Calculated properties

When ordered Ta0.5Nb0.5N in P-6m2 (under uniaxial strain of +4.5% in the [11-20] direction, other dimensions fixed) is calculated with PBE, the average DOS within approximately ±0.2 eV of the Fermi level is 0.077 states/eV per atom, the E(ε) − E(0) is 37.27 meV per atom and the tension-positive uniaxial stress is 23.20 GPa.
When FeNi2TeO6 in R3 is calculated with PET-OMat-S (machine-learned potential) (remark: not the ground state), the second-order elastic constant C44 is 72.58 GPa, the Poisson's ratio (Voigt–Reuss–Hill average) is 0.293, the longitudinal wave velocity of the polycrystalline aggregate is 6.435 km s⁻¹, the transverse acoustic velocity vT in polycrystalline form is 3.480 km s⁻¹ and the elastic-constant Debye temperature TD is 519.6 K.
When NaMnWO4 in P4122 is calculated with PBE+U, the magnetization M is 0.57 μB per atom.
When Al5PAs2Sb2 in Cm (under uniaxial strain of +1.2% in the [001] direction) is calculated with PBE+D3(BJ) (remark: doubtful), the directionally averaged hole effective mass (harmonic mean) is 0.337 m_0.
When BaLa2Cu2O6 in I4/mmm is calculated with SevenNet-0 (machine-learned potential), the minimum optical phonon frequency ω_min at the Γ point (imaginary modes negative) is -40.54 cm⁻¹.
When an atomically thin sheet of zirconium dibromide is calculated with WC, the calculated band gap is 0.56 eV.
In experiments on HgSe (F-43m), the highest zone-centre phonon is 133 cm⁻¹ (90 K, Raman scattering). We ran SevenNet-0 (machine-learned potential) on wurtzite mercury selenide (remark: without LO-TO splitting) and found that its maximum zone-center phonon frequency (no LO-TO splitting) is 157 cm⁻¹.
We ran r2SCAN on Y2O3 in P-421c (+0.8% biaxial strain in the (110) plane) and found that its E(ε) − E(0) is 0.694 meV per atom and its average in-plane stress (tensile positive) is 0.980 GPa.
When CuAu-I-type GaAs0.5Sb0.5 is calculated with PET-OMat-S (machine-learned potential), the bulk elastic modulus is 51 GPa.
We ran EAM (force field) on Fe2W in P63/mmc and found that its cell volume per atom is 12.8 Å³/atom.
We ran PBEsol on Cd2PI in P3m1 (under uniaxial strain of +3% in the [11-20] direction) and found that its minimum optical phonon frequency ω_min at the Γ point (imaginary modes negative) is 31.63 cm⁻¹.
When monoclinic double perovskite Pb2CoTeO6 in P21/c is calculated with r2SCAN, the magnetization M is 0.00 μB per atom.
Measurements on Si0.5Ge0.5 (alloy, amorphous) find an optical gap of 1.43 eV (film, hydrogenated a-Si,Ge:H, about 50 at.% Ge, magnetron sputtered, Tauc plot). We ran PBE on wurtzite SiGe in P63mc and found that its calculated band gap is 0.44 eV.
When an atomically thin sheet of zirconium disulfide (uniaxial strain of -1.5% parallel to the shortest primitive vector) is calculated with GFN1-xTB (tight binding), the minimum optical phonon frequency ω_min at the Γ point (imaginary modes negative) is 164.2 cm⁻¹.
We ran PBE on a sheet of GeBi2Se2Te2 and found that its a is 4.234 Å, its nearest-neighbor distance averaged over all atoms is 2.950 Å, its thickness between the outermost atoms is 10.84 Å, its minimum distance from Se to its nearest neighbors is 2.900 Å and its longest Se bond length in the first coordination shell is 3.291 Å.
When KYTi2O6 in I-42m is calculated with PBE+U, the calculated lowest direct bandgap is 2.655 eV.